Calculated properties

crystal & symmetry & system & theory & remark & result & observed \\
\hline
SnSi3 & P-4m2, no. 115 & -0.75% biaxial strain in the (001) plane & GGA-PBEsol & - & atomic volume 23 Å³ per atom & - \\
Zn2SSe & P-4m2, no. 115 & +4.5% biaxial strain in the (001) plane, other dimensions held & LDA & - & strain energy E_s 39.71 meV per atom; avg. in-plane stress (+ = tension) 6.340 GPa & - \\
InNaO2 & R-3m, no. 166 & -2.25% uniaxial strain along [0001] & PBE+D4 & - & atomic volume 12 Å³ per atom & - \\
hawleyite (CdS) & - & - & MACE-MPA-0+D3(BJ) (machine-learned potential) & - & energy relative to wurtzite 3.78 meV per atom & - \\
B2NP & Amm2, no. 38 & - & HSEsol & - & computed direct band gap 1.890 eV & - \\
Cs2RbI3 & P-3m1 & - & GGA-PBEsol & - & mass per unit volume 4.546 g/cc; mean nearest-neighbour (NN) spacing 3.843 Å; unit-cell edge length a 6.313 Å; unit-cell edge length c 7.747 Å; mean separation ⟨d⟩ between cesium and its 8 closest neighbors 3.874 Å; mean separation ⟨d⟩ between rubidium and its 8 closest neighbors 3.857 Å & - \\
antifluorite Rb2S & Fm-3m, no. 225 & - & PW91 & - & effective mass of electrons 0.34 mₑ & - \\
TcTi & Pm-3m, no. 221 & - & r²SCAN & - & DOS within ~0.2 eV of E_F 0.806 states/eV per atom; mean carrier speed at the Fermi energy 6.052 10⁵ m/s & - \\
AlWC2 & P3m1, no. 156 & - & GGA-PBEsol & without LO-TO splitting & top zone-centre optical mode 788 cm^-1 & - \\
rhombohedral LaAlO3 & R-3c & at 2 GPa & PET-MAD-S 1.6 (machine-learned potential) & - & lattice thermal conductivity (κ_xx + κ_yy + κ_zz)/3 at 300 K 11.68 W/(m K); lattice contribution to the thermal conductivity normal to the c axis at 300 K 11.20 W/(m K); lattice contribution to the c-axis thermal conductivity at 300 K 12.63 W/(m K); directionally averaged lattice thermal conductivity at 300 K without isotope scattering 11.69 W/(m K) & LaAlO3 (R-3c) at ambient pressure: thermal conductivity = 9 W/(m K) (295 K), thermal conductivity = 0.32 W/(cm K) (single crystal, substrate at superconducting YBCO bolometer operating temperature) \\
CuAu-ordered Ga2AsP & P-4m2, no. 115 & - & PBE0 & - & computed direct band gap 2.684 eV & GaP0.5As0.5 (alloy, F-43m): smallest direct gap = 2.04 eV (polycrystal, 1e+17 carriers per cm³, 300 K, electroreflectance) \\
Heusler AlRu2Nb & - & - & PET-OMAD-S (machine-learned potential) & - & compression modulus 230 GPa & - \\
GaScN2 & P3m1, no. 156 & - & GGA-PBEsol & - & formation enthalpy -1.1 eV atom⁻¹ & - \\
Cu3Au-type Cu3Pt & - & +0.75% biaxial strain in the (111) plane & GGA-PBEsol & - & atomic volume 12 Å³ per atom & - \\
B2AsSb & R3m & - & PET-OMat-S (machine-learned potential) & - & lattice thermal conductivity (κ_xx + κ_yy + κ_zz)/3 at 300 K 252.1 W/(m K); lattice contribution to the thermal conductivity normal to the c axis at 300 K 291.5 W/(m K); lattice contribution to the c-axis thermal conductivity at 300 K 173.4 W/(m K); directionally averaged lattice thermal conductivity at 300 K without isotope scattering 312.3 W/(m K) & - \\
alpha-AlLiO2 & - & at 4.5 GPa & GW (G0W0 from PBE) & - & computed band gap 9.6 eV & - \\
pyrite-type PtAs2 & - & - & HSE03 & - & computed direct band gap 1.346 eV & - \\
beta-HgS & - & - & PBE0 & - & computed band gap 0.0 eV & HgS (F-43m): optical gap = 0.54 eV (film, absorption edge from transmission and reflection) \\
epsilon-TiH2 & - & - & PET-OMAD-S (machine-learned potential) & - & modulus of rigidity (Hill average) 17.91 GPa; VRH Young's modulus 51.53 GPa; C11 202.2 GPa; C12 98.25 GPa; C13 135.0 GPa; C33 135.7 GPa & - \\
GaSrSiH & P3m1, no. 156 & - & GGA-PBE & - & atomic volume 19 Å³ per atom & volume = 19.00 Å³/atom (diffraction) \\
Ga4SbAs3 & P-43m, no. 215 & - & GGA-PBEsol & - & modulus of rigidity (Hill average) 38.91 GPa; VRH Young's modulus 97.05 GPa; frequency of the highest optical mode at Γ in the computed cell 250.1 cm^-1; GaSb–GaAs mixing energy (F-43m endmembers as reference) 25.11 meV per atom; Poisson's ratio ν_H in the Hill approximation 0.247; Vickers hardness H_V from an empirical formula 5.875 GPa & - \\
Ca3MgGe2 & Pn-3m & - & PET-OMAD-S (machine-learned potential) & - & modulus of rigidity (Hill average) 19.17 GPa; VRH Young's modulus 49.04 GPa; frequency of the highest optical mode at Γ in the computed cell 231.4 cm^-1; Mg2Ge–Ca2Ge mixing energy (Fm-3m endmembers as reference) 31.10 meV per atom; Poisson's ratio ν_H in the Hill approximation 0.279; polycrystalline longitudinal elastic wave velocity v_l 4.689 km/s & - \\
ZnBeSTe & R3m, no. 160 & - & GGA-PBEsol & - & atomic volume 21 Å³ per atom & - \\
ZrHfN2 & P-6m2 & - & GGA-PBE & - & formation enthalpy -1.8 eV atom⁻¹ & - \\